## LaYOs4 (F-43m)
vdW-DF-cx results
calculated energy band gap: 0.00 eV

## ordered Sr2Cd0.5Hg0.5As2 (Cm), biaxially strained by +1% in the (001) plane
r²SCAN results
remark: without LO-TO splitting
ω_max(Γ): 172 cm⁻¹

## CsAgTe (P63/mmc)
WC results
remark: doubtful: it includes the strain energy of another functional's geometry
formation enthalpy: -0.62 eV atom⁻¹

## hexagonal-diamond Ge (P63/mmc), +1.5% uniaxial strain along [1-100]
GFN1-xTB (tight binding) results
mean atomic volume: 24.5 Å³ per atom
observed: unstrained Ge (Fd-3m): volume 22.63 Å³/atom (diffraction)

## BaAsBS4 (C2/m)
WC results
electron band mass: 0.64 m_e

## Ag3AsS2Te2 (C2)
MACE-MPA-0 (machine-learned potential) results
modulus of rigidity (Hill average): 7.94 GPa
Young's modulus E in the Hill approximation: 22.07 GPa
ν_H: 0.390
longitudinal wave speed c_L in a polycrystal: 2.842 km s⁻¹
S-wave velocity of the polycrystalline material: 1.208 km s⁻¹
θ_D^el: 134.9 K

## MnAgZnIn (P4mm), -2.25% [110] uniaxial strain
PBEsol results
remark: doubtful: it relaxed to a cell whose proportions differ from the given one's by over 8%
calculated energy band gap: 0.00 eV

## PtNiGe2Si2 (R-3m), -1.2% [0001] uniaxial strain
r²SCAN results
near-Fermi-level density of states (DOS, window half-width ≈ 0.2 eV): 0.310 states/eV per atom
strain-induced change in total energy: 0.965 meV atom⁻¹
uniaxial stress (+ tensile, − compressive): -1.669 GPa

## SnCd2Hg2Se5 (I-4m2)
SCAN0 results
remark: doubtful
calculated min. direct gap: 1.081 eV

## MgSc2ZrO (P4/mmm)
LDA results
compression modulus: 112 GPa

## Li3PSe4 (I-42m)
PBEsol results
compression modulus: 29 GPa

## La4AlGa3 (Cm), +2% biaxial strain in the (001) plane
vdW-DF3-opt1 results
near-Fermi-level density of states (DOS, window half-width ≈ 0.2 eV): 1.133 states/eV per atom

## Mg2AuAg (P4/mmm)
OFR2 results
calculated energy band gap: 0.00 eV

## HgGaSbTe (R3m)
PBEsol results
lowest optical-branch frequency at the BZ center (negative for an imaginary mode): 26.44 cm⁻¹
lattice thermal conductivity perpendicular to the c axis at 300 K: 2.812 W/(m K)

## ordered CaSe0.2S0.6Te0.2 (Cm)
PBEsol results
modulus of rigidity (Hill average): 35.50 GPa
Young's modulus E in the Hill approximation: 87.21 GPa
ν_H: 0.228
longitudinal wave speed c_L in a polycrystal: 5.461 km s⁻¹
S-wave velocity of the polycrystalline material: 3.240 km s⁻¹

## CaHg2ZnS4 (P3m1)
PBEsol results
compression modulus: 56 GPa

## Mg2Hg4STe5 (P3m1)
PBEsol results
elastic stiffness constant C44: 11.45 GPa
ν_H: 0.357
longitudinal wave speed c_L in a polycrystal: 3.004 km s⁻¹
S-wave velocity of the polycrystalline material: 1.415 km s⁻¹
θ_D^el: 148.8 K

## LiO (P-6m2)
TASK results
calculated energy band gap: 2.85 eV
observed: LiO (P63/mmc): optical gap 3.0 eV (powder, 295 K, UV/Vis diffuse reflectance)

## CsCl-type PdCu
PBEsol results
remark: without LO-TO splitting
ω_max(Γ): 223 cm⁻¹

## HfVTi2N4 (Cmmm)
PET-OMAD-S (machine-learned potential) results
formation enthalpy: -1.73 eV atom⁻¹

## YLuNb2O8 (Cm)
PBEsol results
lowest optical-branch frequency at the BZ center (negative for an imaginary mode): 25.13 cm⁻¹
average high-frequency dielectric constant: 4.352
directionally averaged long-wavelength refractive index: 2.086

## RuIr2Ag (P3m1)
r²SCAN results
formation enthalpy: 0.24 eV atom⁻¹

## K2PdSe2 (Immm)
PBEsol results
mean atomic volume: 26.3 Å³ per atom

## La3YSc2Se3S3 (Cm)
HSE06 results
formation enthalpy: -2.12 eV atom⁻¹

## NbSe (P63/mmc)
r²SCAN results
near-Fermi-level density of states (DOS, window half-width ≈ 0.2 eV): 0.729 states/eV per atom
avg. Fermi velocity v_F: 4.990 10⁵ m/s

## MgHfCuIn (Imm2)
HSE06 results
near-Fermi-level density of states (DOS, window half-width ≈ 0.4 eV): 0.293 states/eV per atom

## Ba2PCl (R-3m)
LDA results
electron band mass: 0.40 m_e

## InSbSeTe2 (Cm)
rVV10 results
a-axis lattice constant: 7.403 Å
length of lattice vector b: 4.277 Å
unit cell dimension c: 10.11 Å
crystallographic density D_x: 6.106 g/cm^3
mean NN distance: 2.960 Å
average distance from In to its 6 nearest neighbors: 2.980 Å

## ScHfN (P3m1)
PBEsol results
formation enthalpy: -1.33 eV atom⁻¹

## ordered Hf0.5Zr0.5Mn2 (F-43m)
HSE06 results
remark: doubtful
modulus of rigidity (Hill average): 75.90 GPa
Young's modulus E in the Hill approximation: 167.2 GPa
elastic stiffness constant C11: 157.0 GPa
elastic stiffness constant C12: 26.31 GPa
elastic stiffness constant C44: 83.88 GPa
ν_H: 0.101

## YMoN3 (Ama2)
PBEsol results
formation enthalpy: -0.98 eV atom⁻¹

## Ag8CuNi (Cmmm), biaxially strained by +3% in the (001) plane
r²SCAN results
first-shell Cu bond distance (max.): 2.842 Å
out-of-plane strain normal to (001): -4.195 %